crystal; symmetry; case; expt.; theory; result
SnGe₂SeTe₂; Cm; under uniaxial strain of +0.75% in the [010] direction; -; LDA; "energy relative to the unstrained cell 0.330 meV/atom; uniaxial stress, positive in tension 0.531 GPa"
Cu₂NiFe; I4̄m2; -; -; LDA; net moment 0.81 μB/atom
Ni2AgIn4; R-3m; -; -; WC; density of states within about 0.2 eV of the Fermi level 0.475 states/eV per atom
AuNi₂; P3̄m1; same cell size and shape as Rh₂Au; -; r2SCAN; "mean distance to the nearest neighbour 2.565 Å; mean distance from the Ni site to its 12 nearest neighbours 2.734 Å"
HfSi₅N₈; I4̄; under biaxial strain of +3% in the (001) plane; -; HSE06; "computed smallest direct gap 4.557 eV; energy relative to the unstrained cell 18.29 meV/atom; mean in-plane stress, positive in tension 9.691 GPa"
Pt₄Co; I4/mmm; under biaxial strain of +1.6% in the (001) plane; -; LDA; net moment 0.53 μB/atom
PtRb₄As₂; R3̄m; at 1.5 gigapascals; -; LDA; volume 33.8 Å³/atom
GaCo₂Ir₂Mn₂Si; P4̄m2; -; -; HSE06; net moment 1.20 μB/atom
ZrMnZn3Hg; R3m; +0.8% uniaxial strain along [0001]; -; PET-OMat-S (machine-learned potential); volume 17.2 Å³/atom
WNb₆TaC₄; P3m1; at 4 gigapascals; -; LDA; density of states within about 0.4 eV of the Fermi level 0.452 states/eV per atom
FeOCl; P2/c; -; FeOCl (FeOCl type, Pmmn): bulk modulus = 45 GPa (6 K, XRD equation of state); rVV10; bulk modulus 45 GPa
Sc₂LaMg₃; P4/mmm; -; -; r2SCAN; volume 25.8 Å³/atom
PbGe₂Cl₆; C2/m; -; -; r2SCAN; mean electron mass 0.53 m_e
InB₃N₂As₂; P6̄m2; -; -; HSE06; computed band gap 0.00 eV
Sc₄CSeS₂; P1̄; under biaxial strain of -2.4% in the (001) plane; -; HSE06; "density of states within about 0.4 eV of the Fermi level 0.241 states/eV per atom; energy relative to the unstrained cell 14.40 meV/atom; mean in-plane stress, positive in tension -5.843 GPa"
Mg4ZnS5; R3m; -1.5% uniaxial strain along [11-20]; -; HSE06; mean transverse strain 0.481 %